First-principles data

CdZnSSe (space group R3m, no. 160) (using the HgZnSSe cell parameters) was studied in HSE06, where its calculated minimum direct band gap equals 2.159 eV. As measured, Cd0.5Zn0.5S0.5Se0.5 (wurtzite, P63mc) has a band gap of 2.43 eV (film, 300 K, optical transmission).

Within GGA-PBEsol, LiRhF4 (space group Cmmm, no. 65) (+2.4% uniaxial deformation along [010], cell otherwise fixed) is found to have a strain energy per atom of 0.657 meV atom⁻¹ and a uniaxial stress (tension positive) of 0.705 GPa.